[DFT (r2SCAN)] Ti2W (Cmcm): mass per unit volume = 9.397 g cm⁻³, nearest-neighbor distance averaged over all atoms = 2.609 Å, a = 7.836 Å, b lattice parameter = 5.347 Å, unit-cell parameter c = 4.716 Å, mean distance between the tungsten site and the 12 closest atoms = 2.879 Å
[DFT (r2SCAN)] ScCdPd4 (F-43m): mass per unit volume = 9.487 g cm⁻³, nearest-neighbor distance averaged over all atoms = 2.770 Å, a = 7.418 Å, mean distance between the palladium site and the 6 closest atoms = 2.623 Å
[DFT (r2SCAN)] CsRhF6 (#148): mass per unit volume = 4.170 g cm⁻³, nearest-neighbor distance averaged over all atoms = 2.023 Å, a = 7.812 Å, unit-cell parameter c = 7.907 Å, mean distance between the cesium site and the 12 closest atoms = 3.182 Å [experiment: a = 7.81 Å (powder XRD)]
[DFT (r2SCAN)] VW2C2N (#38): mass per unit volume = 12.84 g cm⁻³, nearest-neighbor distance averaged over all atoms = 2.147 Å, a = 2.784 Å, b lattice parameter = 8.571 Å, unit-cell parameter c = 4.948 Å, mean distance between the vanadium site and the 6 closest atoms = 2.138 Å